First-principles data

tetragonal Mg3Sn2ZnO6 (P4mm, tetragonal) (under 4.5 GPa pressure) was studied in MACE-MPA-0+D3(BJ) (machine-learned potential), where its volume equals 14 Å³ per atom.
Within HSE06, hexagonal BaNi2Si (P6_3/mmc, hexagonal) is found to have a volume of 20 Å³ per atom.
wurtzite-stannite Cu2HgGeS4 (Pmn2_1, orthorhombic) was studied in MACE-MPA-0+D3(BJ) (machine-learned potential), where its volume equals 20 Å³ per atom. As measured, Cu2HgGeS4 (I-42m) has a volume of 19.84 Å³/atom (diffraction).
tetragonal Cu2MnGeS4 (I-42m, tetragonal) (biaxially strained by +1% in the (001) plane) was studied in r2SCAN, where its volume equals 19 Å³ per atom.
Within r2SCAN, tetragonal In2AlP3 (I4/mmm, tetragonal) is found to have a volume of 19 Å³ per atom.
orthorhombic BaPbSn2O6 (Pmm2, orthorhombic) (biaxially strained by -1.5% in the (010) plane) was studied in r2SCAN, where its volume equals 14 Å³ per atom.
Nb6Cr2Sn (Imm2) was studied in r2SCAN, where its volume equals 17 Å³ per atom.
IrPtAg2Al4 (P4mm) was studied in r²SCAN+SOC, where its volume equals 15 Å³ per atom.